| Compound | Symmetry | System | Functional | Remark | Result | expt. |
|---|---|---|---|---|---|---|
| WPd<sub>4</sub> | I4/m, #87 | (001)-oriented surface, 7.6 Å slab | r²SCAN | - | work function 4.9 eV | - |
| Hf<sub>2</sub>CoN<sub>2</sub> | I4/mmm, #139 | (001)-oriented surface, 5.8 Å slab | r²SCAN+SOC | doubtful: it includes the strain energy of another functional's geometry | γ<sub>surf</sub> 1.4 J m⁻² | - |
| HfV<sub>2</sub>B<sub>6</sub> | P6/mmm, #191 | (10-10)-oriented surface, 13.7 Å slab | GGA-PBEsol | - | electronic density of states near the Fermi level (within about 0.2 eV) 0.368 states/eV per atom | - |
| RuO2 | Pa-3 | - | r²SCAN | - | lattice parameter along the a axis 4.838 Å | a = 4.859 Å (time-of-flight neutron powder diffraction) |
| MgSc<sub>2</sub>InN | P4/mmm, #123 | neutral antisite In on the Sc sublattice, 30 atoms per supercell, pure elements as reference | r²SCAN+D3(BJ)-ATM | - | defect formation enthalpy ΔH<sub>f</sub> 3.0 eV | - |
| KCN4HO5 | Cc | neutral N vacancy (site 3 of 4), 24-atom cell | HSE | - | calculated gap between the highest occupied and lowest unoccupied levels 3.185 eV; net spin magnetisation per cell 1 μ_B; maximum spin magnetic moment on a single atom 0.356 μ_B | - |
| Hf<sub>2</sub>Sn<sub>2</sub>S<sub>5</sub>Se<sub>3</sub> | P3m1, #156 | neutral S monovacancy (site 5 of 5), 48 atoms per supercell, pure elements as reference | r²SCAN+D3(BJ) | - | defect formation enthalpy ΔH<sub>f</sub> 4.7 eV | - |
| Zr<sub>3</sub>C<sub>2</sub>O | C2/m, #12 | (010)-oriented surface, 14.7 Å slab | HSE | doubtful: it includes the strain energy of another functional's geometry | γ<sub>surf</sub> 2.4 J m⁻² | - |
| LuNiIn<sub>2</sub> | Cmcm, #63 | - | MACE-MPA-0 (machine-learned potential) | - | formation energy from the elements -0.4 eV atom⁻¹ | - |
| WIrRhAl | I4/mmm, #139 | - | GGA-PBEsol | - | electronic density of states near the Fermi level (within about 0.4 eV) 0.326 states/eV per atom; VRH shear modulus G 165.7 GPa; Young's modulus (Voigt–Reuss–Hill average) 415.4 GPa; frequency of the highest optical mode at Γ in the computed cell 373.4 cm^-1; ΔH<sub>mix</sub> relative to WRh<sub>2</sub>Al (P4/mmm) and WIr<sub>2</sub>Al (P4/mmm) -7.924 meV atom⁻¹; Poisson's ratio ν<sub>H</sub> in the Hill approximation 0.254 | - |
| In<sub>3</sub>AlGaSbAs<sub>4</sub> | Cm, #8 | - | BLYP+D3 | - | calculated E<sub>g</sub> 0.0 eV | - |
| CaZn<sub>3</sub>Al | I4mm, #107 | (100)-oriented surface, 10.4 Å slab | GGA-PBEsol | - | work function 3.8 eV | - |
| Ta<sub>5</sub>Rh<sub>4</sub>Pd | P4/mmm, #123 | (101)-oriented surface, 11.2 Å slab | HSE | - | electronic density of states near the Fermi level (within about 0.2 eV) 0.611 states/eV per atom | - |
| Zr2TiNi | P4mm | - | AM05 | - | lowest zone-centre optic mode frequency (negative when imaginary) 117.8 cm^-1 | - |
| SSeTe2Zn4 | I-4, no. 82 | - | PET-MAD-S 1.6+D3(BJ) (machine-learned potential) | - | K<sub>0</sub> 58 GPa | - |
| Sn4Ge4SeSTe6 | #8 | - | r²SCAN+rVV10 | - | hole eff. mass (directional harmonic avg.) 0.391 m0; ΔH<sub>mix</sub> relative to Sn<sub>2</sub>Ge<sub>2</sub>STe<sub>3</sub> (Pm) and Sn<sub>2</sub>Ge<sub>2</sub>SeTe<sub>3</sub> (Pm) 0.111 meV atom⁻¹ | - |
| DyAgPb | P6<sub>3</sub>mc, #186 | - | PET-OMat-S (machine-learned potential) | - | atomic volume 25 Å^3/atom | - |
| Mg<sub>2</sub>AgInSe<sub>4</sub> | Cm, #8 | - | r²SCAN | - | lattice parameter along the a axis 15.52 Å; b lattice parameter 4.257 Å; lattice parameter c 7.388 Å | - |
| ZrTa<sub>5</sub>Ru<sub>6</sub> | P2/m, #10 | (001)-oriented surface, 6.8 Å slab | GGA-PBEsol | - | γ<sub>surf</sub> 2.5 J m⁻² | - |
| RuCoGaGe | F-43m, #216 | (110)-oriented surface, 8.3 Å slab | HSE | - | electronic density of states near the Fermi level (within about 0.2 eV) 0.338 states/eV per atom | - |
| HfTiMoNi | P4mm, #99 | - | GGA-PBEsol | - | K<sub>0</sub> 169 GPa | - |
| TaTi<sub>2</sub>Mo<sub>5</sub> | P4<sub>2</sub>/mmc, #131 | - | MACE-MPA-0 (machine-learned potential) | - | K<sub>0</sub> 213 GPa | - |
| CoNiCu<sub>2</sub> | P-6m2, #187 | - | GGA-PBEsol | - | formation energy from the elements 0.1 eV atom⁻¹ | - |
| NiAu4Zn3 | P4/mmm | (110) surface, 11.1 Å film | r²SCAN | - | work function 4.9 eV | - |
| Al<sub>3</sub>GaSn<sub>4</sub>Te<sub>4</sub> | Pm, #6 | - | r²SCAN+D3(BJ) | - | VRH shear modulus G 15.46 GPa; Young's modulus (Voigt–Reuss–Hill average) 38.95 GPa; frequency of the highest optical mode at Γ in the computed cell 351.3 cm^-1; ΔH<sub>mix</sub> relative to GaSnTe (R-3m) and AlSnTe (R-3m) -1.346 meV atom⁻¹; Poisson's ratio ν<sub>H</sub> in the Hill approximation 0.260 | - |
| Fe<sub>5</sub>Co<sub>3</sub>B<sub>8</sub> | Pmm2, #25 | C substitutional on B (site 6 of 8), 6.25% C substitution | BEEF-vdW | - | electronic density of states near the Fermi level (within about 0.4 eV) 0.680 states/eV per atom; spin polarization P close to the Fermi level -26.55 %; net spin magnetisation per cell 8.05 μ_B; maximum spin magnetic moment on a single atom 1.312 μ_B | - |
| CrIrAl<sub>2</sub> | Fm-3m, #225 | (110)-oriented surface, 4.2 Å slab | PBEsol+SOC | - | net spin moment 1.0 Bohr magnetons per atom | - |
| Pb<sub>2</sub>CdSnTe<sub>4</sub> | R3m, #160 | neutral antisite Pb on the Te sublattice (next to 3 Pb and 3 Sn), 32 atoms per supercell, pure elements as reference | LDA | doubtful: it includes the strain energy of another functional's geometry | defect formation enthalpy ΔH<sub>f</sub> 1.7 eV | - |
| RaCd<sub>2</sub>P<sub>2</sub> | I4/mmm, #139 | (101)-oriented surface, 12.2 Å slab | r²SCAN | - | CBM depth below vacuum 3.7 eV | - |
| WRu<sub>2</sub>Zn | Fm-3m, #225 | neutral W monovacancy, calculated in a cell of 32 atoms | HSE | - | electronic density of states near the Fermi level (within about 0.4 eV) 0.344 states/eV per atom | - |
| Sc<sub>5</sub>Al<sub>3</sub> | I4/mmm, #139 | (100)-oriented surface, 6.5 Å slab | LDA | - | electronic density of states near the Fermi level (within about 0.2 eV) 1.483 states/eV per atom | - |
| Ru<sub>6</sub>Pt | R-3m, #166 | (0001)-oriented surface, 15.4 Å slab | GGA-PBEsol | - | γ<sub>surf</sub> 2.8 J m⁻² | - |